Calculated properties

trigonal In<sub>2</sub>AlP<sub>2</sub>As (space group P3m1) by MACE-MPA-0 (machine-learned potential) → shear modulus (Hill average) 27.94 GPa, Young's modulus (Hill average) 73.74 GPa, elastic constant C11 116.8 GPa, elastic constant C12 49.84 GPa, elastic constant C13 38.46 GPa, elastic constant C33 125.4 GPa
rutile hafnium(IV) oxide by PET-OMat-S (machine-learned potential) → shear modulus (Hill average) 98.18 GPa, Young's modulus (Hill average) 255.0 GPa, elastic constant C11 257.9 GPa, elastic constant C12 191.5 GPa, elastic constant C13 141.6 GPa, elastic constant C33 464.8 GPa; vs measured: HfO2 (P21/c): shear modulus = 109.2 GPa (powder, sonic resonance at room temperature); HfO2 (monoclinic, P21/c): Young's modulus = 246 GPa (ceramic, 298 K)
Zn4SnSiO8 (space group I-4) by rigid-ion Morse (force field) → shear modulus (Hill average) 33.07 GPa, Young's modulus (Hill average) 90.93 GPa, elastic constant C11 139.4 GPa, elastic constant C12 100.3 GPa, elastic constant C13 115.1 GPa, elastic constant C33 163.8 GPa
trigonal ordered GeS<sub>1.5</sub>Se<sub>0.5</sub> (space group P3m1), using the Sn<sub>2</sub>S<sub>3</sub>Se cell parameters by PBE+D3(BJ) → shear modulus (Hill average) 11.78 GPa, Young's modulus (Hill average) 27.04 GPa, elastic constant C11 67.29 GPa, elastic constant C12 19.06 GPa, elastic constant C13 3.33 GPa, elastic constant C33 4.44 GPa